TaWS3Te, Br substituting for Te in a sheet, 1 in 6
functional: r²SCAN+D3(BJ)
density of states within about 0.4 eV of the Fermi level: 0.403 states/eV per atom

V2RhPt (space group Cmmm), neutral V-on-Pt antisite, 32-atom cell
functional: HSEsol
density of states within about 0.4 eV of the Fermi level: 0.670 states/eV per atom

Au13Cu2 (space group P-1), Zn substituting for Au (site 6 of 7), 1 in 26
functional: LDA
density of states within about 0.4 eV of the Fermi level: 0.279 states/eV per atom

Ta3WIr4 (space group Pmmm), Pt substituting for Ir (next to 4 Ir, 6 Ta and 2 W), 1 in 16
functional: HSE06
density of states within about 0.4 eV of the Fermi level: 0.462 states/eV per atom

Ti2Pt2S3Se5 (space group Pm)
functional: r²SCAN+SOC
density of states within about 0.4 eV of the Fermi level: 0.213 states/eV per atom

Mn2AlB2 MAB phase
functional: PBEsol+SOC
density of states within about 0.4 eV of the Fermi level: 0.603 states/eV per atom
largest spin moment on one atom: 0.364 μB
largest orbital moment on one atom, in size: 0.001 μB
experiment: ordered moment = 0.71 μB (for Mn, at 1.6 K, by neutron diffraction)

Ge8Si5C3 (space group Cm), neutral C vacancy (site 1 of 3), simulation box of 48 atoms
functional: HSE06
density of states within about 0.4 eV of the Fermi level: 0.132 states/eV per atom

La2Ni4AgP3 (space group P-4m2)
functional: BLYP
density of states within about 0.4 eV of the Fermi level: 0.574 states/eV per atom

Nb10Si7 (space group P-31m), neutral interstitial Nb, simulation box of 34 atoms
functional: HSE06
remark: doubtful: the average over energy may be far from the value at the Fermi level itself, and can even change the other way
density of states within about 0.4 eV of the Fermi level: 0.392 states/eV per atom

NbMo2ReS8 (space group Pmm2), Se substituting for S (next to 1 Mo and 2 Re), 1 in 16
functional: r²SCAN+D3(BJ)
remark: doubtful: the cells may differ in a second way, such as a distortion that only some of them made, so their differences needn't come from the stated change
density of states within about 0.4 eV of the Fermi level: 0.343 states/eV per atom

Pd5AgP (space group P4/mmm), Cd replacing Ag, 1/4 substitution
functional: HSEsol
density of states within about 0.4 eV of the Fermi level: 0.325 states/eV per atom

RhCoZnAl (space group F-43m), neutral Al vacancy, simulation box of 32 atoms
functional: HSE12
density of states within about 0.4 eV of the Fermi level: 0.314 states/eV per atom
spin polarisation near the Fermi level: -9.98 %
net spin moment of the cell: 11.83 μB
largest spin moment on one atom: 2.178 μB